We ran PET-OMAD-S (machine-learned potential) on ZrTi3Si8 in C222 and found that its atomic volume is 14 A^3/atom.
We ran DFT (r2SCAN) on monoclinic MgZnTi₂O₆ (magnesium zinc titanium oxide) in C2/c and found that its atomic volume is 12 A^3/atom.
We ran PET-OMat-S (machine-learned potential) on rhombohedral HfSiC₂ in R3m (+1.5% biaxial strain parallel to (0001)) and found that its atomic volume is 14 A^3/atom.
We ran DFT-PBEsol on hexagonal Li-Pd compound LiPd in P-6m2 and found that its atomic volume is 13 A^3/atom. Measurements on it find a volume of 13.70 Å³/atom (diffraction).
When tetragonal AlInGa₂Sb₄ (aluminum indium gallium antimonide) in P-4m2 is calculated with PET-MAD-S 1.6 (machine-learned potential), the atomic volume is 31 A^3/atom.
When hexagonal Ni₆BSi₂ in P-62m (-1% biaxial strain parallel to (0001)) is calculated with DFT-PBE, the atomic volume is 10 A^3/atom. Measurements on unstrained Ni6BSi2 (P-62m) find a volume of 10.38 Å³/atom (diffraction).
When trigonal GaAlAs₂ (gallium aluminum arsenide) in P3m1 (+4.5% biaxial strain parallel to (0001)) is calculated with GFN1-xTB (tight binding), the atomic volume is 24 A^3/atom.
We ran DFT-PBEsol on rock salt caesium fluoride and found that its atomic volume is 27 A^3/atom. In experiments on it, the volume is 27.11 Å³/atom (diffraction).